Simulation summary

tetragonal Ga$_2$AlPAs$_2$ (I-4m2, No. 119); PBEsol; directionally averaged hole effective mass (harmonic mean) 0.172 m0; G$_H$ 44.60 GPa; aggregate Young's modulus Y (VRH) 111.7 GPa; stiffness matrix element C11 143.1 GPa; stiffness matrix element C12 27.62 GPa
hexagonal Mn$_3$Pt (P6$_3$/mmc, No. 194), (0001) surface plane, 6.0 Å slab; revPBE (remark: doubtful: it includes the strain energy of another functional's geometry); E$_{surf}$ 2.74 J m⁻²
Al2PBi (R-3m), Hf substituting for Al, under -1.2% of biaxial strain in the (0001) plane, 3.12% Hf; PBEsol; unit cell dimension a 3.646 Å; length of lattice vector c 21.04 Å; mean distance between the dopant and its 3 nearest neighbours 2.577 Å; change in average atomic volume -0.400 %
rhombohedral SrCaSTe (R3m, No. 160); GLLB-SC; theoretical lowest direct bandgap 3.943 eV
1T-tantalum disulfide; r²SCAN+rVV10 (remark: doubtful: it includes the strain energy of another functional's geometry); ΔH$_f$ -1.24 eV per atom [experimental value: TaS2 (hexagonal): formation enthalpy = -354 kJ/mol, or -1.223 eV/atom (298 K)]
Sb₂SSeTe, 2D form; PBE0@PBE; theoretical largest spacing between adjacent energy levels near the Fermi level 1.702 eV; theoretical HOMO-LUMO gap 1.702 eV
As4S3Se3 (Cm); HSE06@PBE; theoretical lowest direct bandgap 1.327 eV
L12 Fe$_3$Pt, (111) surface plane, 6.5 Å slab; PBE; net spin moment 2.30 μ_B/atom
tetragonal Ru$_8$CuAl$_7$ (I4/mmm, No. 139), zinc dopant on an aluminum site (site 2 of 3), 1 of 14 replaced; PET-OMat-S (machine-learned potential); energy of substitution 1.62 eV
monoclinic ZnSnO$_3$ (zinc metastannate) (C2/m, No. 12); PBE+D3(BJ) (remark: doubtful: it includes the strain energy of another functional's geometry); ΔH$_f$ -1.62 eV per atom
trigonal ScGe$_2$SbTe$_5$ (P3m1, No. 156), titanium dopant on a scandium site, 1 of 4 replaced; rev-vdW-DF2; net spin magnetisation per cell 0.997 μB; max. atomic spin moment m$_s$ 0.695 μB
hcp silver (P6$_3$/mmc, No. 194), (10-10) surface plane, 9.9 Å slab; r²SCAN (remark: doubtful: it includes the strain energy of another functional's geometry); E$_{surf}$ 0.90 J m⁻² [experimental value: Ag (Fm-3m): mean surface energy = 1.14 J/m²]
Mo (molybdenum), (110) surface plane, 8.9 Å slab; PBEsol; electron work function 4.73 eV [experimental value: work function = 4.95 eV ((110) face)]
orthorhombic Sn$_2$SiGe$_3$ (Imm2, No. 44), (100) surface plane, d$_{slab}$ = 4.2 Å, hydrogen termination; r²SCAN; ionization potential 4.94 eV
orthorhombic CoNiSi$_2$ (Pmm2, No. 25); PBEsol; unit cell dimension a 2.866 Å; cell parameter along the b axis 3.290 Å; length of lattice vector c 4.705 Å; D$_{calc}$ 6.504 g/cm3; average nearest-neighbour interatomic distance 2.337 Å; closest atom–atom distance 2.335 Å
cubic Zn$_4$S$_3$O (Pm-3m, No. 221); AM05 (remark: doubtful: the cell and its end members may not have kept one structure); enthalpy of mixing ΔH$_{mix}$ from the Fm-3m end members ZnO and ZnS 175.7 meV per atom
orthorhombic ordered NiSi$_{0.5}$Ge$_{0.5}$ (Pmc2$_1$, No. 26), (010) surface plane, 11.5 Å slab; PBE; DOS near E$_F$ (about ±0.2 eV) 0.514 states/eV per atom
monoclinic HfZr$_5$N$_6$ (C2/m, No. 12); PBE; ΔH$_f$ -1.77 eV per atom
rhombohedral MoIr (R-3m, No. 166), neutral carbon interstitial, supercell size: 32 atoms; r²SCAN+SOC; DOS near E$_F$ (about ±0.4 eV) 0.786 states/eV per atom
L12 MgAg$_3$, (111) surface plane, 9.4 Å slab; PBEsol; electron work function 4.39 eV
Zn2SeTe (P-4m2), I substituting for Te, 1 in 8; PBE; unit cell dimension a 4.235 Å; length of lattice vector c 5.992 Å; mean distance between the dopant and its 4 nearest neighbours 2.882 Å; change in average atomic volume 2.121 %
monoclinic In$_2$Ga$_2$AlP$_5$ (Cm, No. 8); PBEsol; average distance from P to its 4 nearest neighbors 2.434 Å
LiAl (lithium aluminide), (110) film, ≈11 Å thick, Li → Cd substitution at the outermost Li sites; r²SCAN; electron work function 3.78 eV
T′-phase lanthanum cuprate, (100) surface plane, 8.0 Å slab; PBEsol; electron work function 4.50 eV
trigonal ordered HfS$_{0.5}$Se$_{1.5}$ (P3m1, No. 156), arsenic dopant on a sulfur site, 1 of 4 replaced; PBE+D3(BJ); energy of substitution 2.56 eV
trigonal MgCdSSe (P3m1, No. 156), (11-20) surface plane, 4.2 Å slab; PBE; E$_{vac}$ − E$_{CBM}$ 3.54 eV
GaAl3N4 (P3m1), neutral Ga interstitial, 32-atom cell, from the pure elements; PBEsol; formation energy 9.10 eV
AgCuSn (I4/mmm), Zn substituting for Sn, 25% Zn; r²SCAN (remark: doubtful); length of lattice vector c 12.52 Å
cubic zirconium pyrophosphate (Pa-3, No. 205), chlorine dopant on an oxygen site (next to 2 P), 1 of 28 replaced; HSE06@PBE; theoretical largest spacing between adjacent energy levels near the Fermi level 3.651 eV; theoretical HOMO-LUMO gap 1.688 eV; net spin magnetisation per cell 1 μB; max. atomic spin moment m$_s$ 0.226 μB
NbZrN2 (P-6m2); PET-MAD-S 1.6 (machine-learned potential); V/N 11.3 Å³/atom
Sb₄SSeTe₄ (Cm), two-dimensional crystal, 1L nanosheet; PBE+D3(BJ) (remark: doubtful); E$_{vac}$ − E$_{CBM}$ 4.69 eV
FeB-type TiSi (Pnma), (100) surface, 6.5 Å film; PBE; electron work function 2.95 eV